First-principles data

Calculations on Sc6Al2PO11 (space group P1, triclinic) (widely separated impurity pair) with HSE06 (remark: doubtful: the reference from which the result counts may be unsound) yield a defect pairing energy (negative when pairing is favourable) of -0.102 eV.
Calculations on Pd substituting for Co (site 1 of 5) in FeCo4 (space group P-6m2) (12.5% Pd) with PBEsol yield a lattice constant a of 2.510 angstrom, a lattice parameter c of 20.27 angstrom, an average of the 12 shortest interatomic distances from the doping site of 2.580 angstrom and a relative change in volume per atom of 6.751 %.
With PET-OMat-S (machine-learned potential), we obtain for the neutral mercury self-interstitial (Hg(i)) in BeCdHg6Se8 (space group P-42m, tetragonal) (relative to the pure elements, supercell of 32 atoms) an E_f of 1.5 eV.
Calculations on La6GeTe5(010) (space group C2/m, monoclinic) (20.2 Å thick film) with HSE03 yield an E_vac − EF of 2.8 eV.
With r2SCAN, we obtain for fluorine replacing sulfur (FS) (next to 2 Hf and 1 Zr) in a sheet of HfZrS2Se2 (substituted fraction x = 1/12) (remark: doubtful) an E_vac − EF of 4.9 eV.
With PBEsol, we obtain for Mg3Y2Co2(100) (space group Cmmm, orthorhombic) (7.4 Å thick film) a mean nearest-neighbor separation of 2.630 angstrom, a film thickness measured between the outermost atomic centers of 5.677 angstrom and a shortest nearest-neighbor distance of 2.206 angstrom.
In experiments on GaS (3-layer polytype, R-3m), the band gap is 2.55 eV (film, room-temperature photoluminescence). With HSE06+D3(BJ), we obtain for titanium replacing gallium (TiGa) in gallium(II) sulfide (GaS) (space group R-3m, rhombohedral) (7.14% Ti substitution) (remark: doubtful) a calculated largest Eg near the Fermi energy of 1.899 eV.
With r2SCAN, we obtain for lutetium replacing niobium (LuNb) in NbIr (space group P4/mmm, tetragonal) (6.25% Lu substitution) a lattice constant a of 2.882 angstrom, a lattice parameter c of 3.854 angstrom, an average of the 12 shortest interatomic distances from the doping site of 2.902 angstrom and a relative change in volume per atom of 1.050 %.